Calculations on LaGdTa2O8 [P-1] (2 + 2 superlattice) with HSE06 yield a largest spin moment on one atom of 6.845 μB.

With rev-vdW-DF2, we obtain for TiNbNi<sub>2</sub>Cu<sub>2</sub> [P-3m1, no. 164] (remark: doubtful: it includes the strain energy of another functional's geometry) a formation energy of -0.15 eV per atom.

With r2SCAN, we obtain for Ta<sub>2</sub>MoWN<sub>2</sub> [P2<sub>1</sub>/m, no. 11] (2 + 2 superlattice) a density of states within about 0.4 eV of the Fermi level of 0.253 states/eV per atom.

Calculations on NbNiPt [Pmmm, no. 47] (1 + 1 superlattice) with rMS-RPBEl yield a density of states within about 0.4 eV of the Fermi level of 0.696 states/eV per atom.

With RPA@r²SCAN, we obtain for cubic BaZrO<sub>3</sub> [Pm-3m, no. 221] a formation energy of -3.59 eV per atom. In experiments on it, the formation enthalpy is -1780 kJ/mol (298 K, Barin's thermochemical tables).

Calculations on a sheet of MnSeTe with r²SCAN+rVV10 yield a density of states within about 0.2 eV of the Fermi level of 0.337 states/eV per atom, a spin polarisation near the Fermi level of 75.44 % and a largest spin moment on one atom of 3.473 μB.

Calculations on BaSrSn<sub>2</sub>N<sub>4</sub> [I-4, no. 82] (1 + 1 superlattice) with PET-OMat-S (machine-learned potential) yield a bulk modulus of 80 GPa.

With r2SCAN, we obtain for orthorhombic IrSi a density of states within about 0.4 eV of the Fermi level of 0.422 states/eV per atom.

With PET-OMat-S (machine-learned potential), we obtain for FeCo<sub>2</sub>Ni<sub>2</sub>Pt [Amm2, no. 38] (1 + 1 superlattice) a shear modulus (Hill average) of 88.07 GPa, a Young's modulus (Hill average) of 226.7 GPa, a highest zone-centre vibration of the computed cell of 267.8 cm⁻¹, a Poisson's ratio (Hill average) of 0.287, a longitudinal speed of sound in a polycrystal of 5.096 km/s and a transverse speed of sound in a polycrystal of 2.785 km/s.

With HSE06, we obtain for MgAlB<sub>4</sub> [P6/mmm, no. 191] (1 + 1 superlattice) a density of states within about 0.4 eV of the Fermi level of 0.083 states/eV per atom.

With PBEsol, we obtain for SrCaTi<sub>2</sub>O<sub>6</sub> [P4/mmm, no. 123] (2 + 2 superlattice) a volume of 11.6 Å³ per atom.

With HSE12, we obtain for a sheet of GaTeSiAs (two layers, parallel, Te over Si) a theoretical band gap of 1.60 eV.

With PET-OMat-S (machine-learned potential), we obtain for OsRuN<sub>4</sub> [P2/m, no. 10] (1 + 1 superlattice) a shear modulus (Hill average) of 170.9 GPa, a Young's modulus (Hill average) of 433.4 GPa, a highest zone-centre vibration of the computed cell of 968.0 cm⁻¹, a Poisson's ratio (Hill average) of 0.268, a longitudinal speed of sound in a polycrystal of 7.171 km/s and a transverse speed of sound in a polycrystal of 4.039 km/s.

With rev-vdW-DF2, we obtain for HfZrI<sub>4</sub>Cl<sub>2</sub> [C2, no. 5] (1 + 1 superlattice) a formation energy of -1.45 eV per atom.

Calculations on hcp Ag [P6<sub>3</sub>/mmc, no. 194] with PET-MAD-S 1.6 (machine-learned potential) yield a bulk modulus of 82 GPa. Measurements on Ag (Fm-3m) find a bulk modulus of 100.7 GPa (298 K, isothermal).

With SCAN+rVV10, we obtain for AgInSe<sub>2</sub> [Pmn2<sub>1</sub>, no. 31] (remark: doubtful: it includes the strain energy of another functional's geometry) a formation energy of -0.38 eV per atom. In the lab, AgInSe2 (I-42d) shows a formation enthalpy of -241.8 kJ/mol, or -0.6265 eV/atom.

With PET-OMat-S (machine-learned potential), we obtain for Fe<sub>2</sub>PtPdSiGe [P4mm, no. 99] (2 + 2 superlattice) a volume of 13.7 Å³ per atom.

Calculations on YPtSi2 [Cmcm] with PBEsol yield a formation energy of -1.04 eV per atom.

With PBEsol, we obtain for IrRhCo8 [P21/m] (2 + 2 superlattice) a density of states within about 0.4 eV of the Fermi level of 1.365 states/eV per atom, a spin polarisation near the Fermi level of -30.29 % and a largest spin moment on one atom of 1.672 μB.

Calculations on Mg<sub>4</sub>ZnHgAs<sub>4</sub> [P3m1, no. 156] (2 + 2 superlattice) with HSE06 yield a theoretical band gap of 0.56 eV.

With LDA, we obtain for CoNiSi<sub>2</sub> [P2<sub>1</sub>, no. 4] a density of states within about 0.4 eV of the Fermi level of 0.358 states/eV per atom.

With PBEsol, we obtain for CoNi [P4/nmm] a net magnetic moment of 1.11 μB per atom. Experiment gives CoNi (Fm-3m) a saturation moment per atom of 1.2 μB (extrapolated to 0 K and infinite field, magnetic induction).

With HSE06, we obtain for K2AlInSb2 [Cm] (3 + 3 superlattice) a volume of 34.9 Å³ per atom.

Calculations on ZnSbP [R3m, no. 160] with LDA yield a theoretical band gap of 0.00 eV.

With r²SCAN+rVV10, we obtain for PtWSe<sub>4</sub> [R-3m, no. 166] (2 + 2 superlattice) a density of states within about 0.4 eV of the Fermi level of 0.306 states/eV per atom.

Calculations on CsAuSeS [Pmc21] (2 + 2 superlattice) with MACE-MPA-0 (machine-learned potential) yield a bulk modulus of 19 GPa.

Calculations on Ca<sub>2</sub>Rh<sub>2</sub>SiGeN<sub>2</sub> [P2<sub>1</sub>/m, no. 11] (2 + 2 superlattice) with PBEsol yield a formation energy of -0.95 eV per atom.

With r2SCAN, we obtain for MgNbCo<sub>2</sub> [Fm-3m, no. 225] a density of states within about 0.4 eV of the Fermi level of 0.541 states/eV per atom, a spin polarisation near the Fermi level of 39.07 %, a shear modulus (Hill average) of 87.41 GPa, a Young's modulus (Hill average) of 221.2 GPa, an elastic constant C11 of 252.8 GPa and an elastic constant C12 of 109.0 GPa.

With PBEsol, we obtain for MgP2 [I4122] an elastic constant C33 of 101.8 GPa, an elastic constant C44 of 28.76 GPa, a highest zone-centre vibration of the computed cell of 425.2 cm⁻¹ and a Poisson's ratio (Hill average) of 0.312.

Calculations on ScInO3 [R3c] with OFR2 yield a formation energy of -2.66 eV per atom.

With PET-OMat-S (machine-learned potential), we obtain for Zr3AlB [Pm-3m] a shear modulus (Hill average) of 78.68 GPa, a Young's modulus (Hill average) of 192.3 GPa, an elastic constant C11 of 241.1 GPa, an elastic constant C12 of 52.45 GPa, an elastic constant C44 of 69.71 GPa and a highest zone-centre vibration of the computed cell of 604.0 cm⁻¹.

With r2SCAN, we obtain for SrLu2H8 [P4/mmm] a formation energy of -0.48 eV per atom.